DFT results

[DFT-r2SCAN] CdMgSe3Zn (space group Imm2): average volume per atom = 25.8 Å³ per atom
[DFT-r2SCAN] AlFe2Ti (space group P4/mmm), -2.25% biaxial strain in the (100) plane: average volume per atom = 11.9 Å³ per atom
[rSCAN] B11 AuTi, +1% biaxial strain in the (001) plane: average volume per atom = 17.0 Å³ per atom [expt.: unstrained AuTi (Pm-3m): volume 17.23 Å³/atom (diffraction)]
[DFT-PBEsol] MgS5Sn4 (space group I4/m): average volume per atom = 22.9 Å³ per atom
[PET-OMAD-S (machine-learned potential)] Sr4Au3Sb (space group I4/mmm): average volume per atom = 27.8 Å³ per atom
[AM05] Al2IrMn2PtRh2 (space group P-4m2): average volume per atom = 13.5 Å³ per atom
[DFT-r2SCAN] NaLi2CrF6 (space group R-3): average volume per atom = 10.9 Å³ per atom
[DFT-r2SCAN] CsIn2KO2 (space group Cm): average volume per atom = 25.9 Å³ per atom
[PET-OMat-S (machine-learned potential)] MgMnNi6 (space group P-6m2): average volume per atom = 11.6 Å³ per atom
[rMS-RPBEl] AsY2 (space group P4/nmm): average volume per atom = 25.1 Å³ per atom
[DFT-r2SCAN] Pt5Ta (space group P-62m): average volume per atom = 15.6 Å³ per atom
[MACE-MPA-0 (machine-learned potential)] MgPd2Zr (space group P4/mmm): average volume per atom = 17.7 Å³ per atom
[DFT-r2SCAN] Cd2Pb5Se2Te5 (space group R3m): average volume per atom = 31.3 Å³ per atom
[DFT-PBEsol] AgSc2Zn (space group Cmcm): average volume per atom = 18.7 Å³ per atom
[r2SCAN+rVV10] MoPtS6Sn (space group P3m1): average volume per atom = 20.0 Å³ per atom
[PBE0] Al3Ga3N2P4 (space group P3m1), -2.4% biaxial strain in the (11-20) plane: average volume per atom = 16.3 Å³ per atom
[MACE-MPA-0 (machine-learned potential)] C2Fe2Sm (space group I4/mmm): average volume per atom = 11.7 Å³ per atom
[MACE-MPA-0 (machine-learned potential)] Cu3NiRu2W2 (space group Cmmm): average volume per atom = 13.3 Å³ per atom
[HISS] Ta4Au (space group I4/m): average volume per atom = 17.8 Å³ per atom
[DFT-PBEsol] MoN5Zr4 (space group R-3m): average volume per atom = 11.4 Å³ per atom
[EAM (force field)] Zr4Co (space group Ibam): average volume per atom = 20.3 Å³ per atom
[DFT-PBEsol] rock-salt OZn (space group Fm-3m), +0.75% uniaxial strain along [001]: average volume per atom = 9.7 Å³ per atom [expt.: unstrained OZn (P63mc): volume 11.90 Å³/atom (293 K, diffraction)]
[r2SCAN+D3(BJ)] AsSe (space group P2_1/c), +2% uniaxial strain along [010]: average volume per atom = 27.1 Å³ per atom [expt.: unstrained AsSe (P21/c): volume 26.61 Å³/atom (diffraction)]
[HSE06+D3] C4F6 (space group R-3m): average volume per atom = 13.9 Å³ per atom
[MACE-MPA-0 (machine-learned potential)] NaNbO6Sc2 (space group R3): average volume per atom = 12.5 Å³ per atom
[vdW-DF2] Al5As4Sb (space group I-4): average volume per atom = 26.2 Å³ per atom
[DFT-PBEsol] Mg5S4Te (space group I-4): average volume per atom = 24.3 Å³ per atom
[DFT-r2SCAN] Pb2SiC (space group R3m): average volume per atom = 21.8 Å³ per atom
[r2SCAN+rVV10] C9H5N (space group P-1), at 4 GPa: average volume per atom = 8.8 Å³ per atom [expt.: C9H5N (P-1) at ambient pressure: volume 11.28 Å³/atom (120 K, diffraction)]
[GFN1-xTB (tight binding)] Ge: average volume per atom = 24.4 Å³ per atom [expt.: volume 22.64 Å³/atom (298 K, diffraction)]
[DFT-r2SCAN] BaSrRhGe (space group R3m), -1% biaxial strain in the (0001) plane: average volume per atom = 34.6 Å³ per atom
[BLYP] MoNb2W (space group Fm-3m): average volume per atom = 17.6 Å³ per atom